GaAlB2As4 in Pmm2; PBE+rVV10L (remark: doubtful); electron effective mass 0.32 mₑ
Ge₄S₂TeSe in Pm, no. 6; LDA (remark: doubtful); electron effective mass 0.25 mₑ
rock salt gallium mononitride in Fm3̄m, no. 225, -0.8% uniaxial strain parallel to [111]; PBE; electron effective mass 0.22 mₑ; vs experiment: unstrained GaN (P63mc): electron mass = 0.22 m_e (300 K, experimental literature value)
ordered Ge₀.₅Si₀.₅O₂ in P2₁, no. 4, uniaxial strain ∥ [001]: +1.6%, transverse dimensions constant; PBEsol; electron effective mass 0.57 mₑ
zhangpeishanite (BaFCl), at 1.5 GPa; PBEsol; electron effective mass 0.53 mₑ
Mg₂LaTaO₆ in C2/m, no. 12; revPBE; electron effective mass 0.61 mₑ
ordered Hg₀.₅Mg₀.₅Se in P3m1, no. 156; PBEsol (remark: doubtful: the gap is so narrow that the bands may be inverted); electron effective mass 0.04 mₑ
bismuth sulphide, 2D sheet; PBEsol; electron effective mass 0.14 mₑ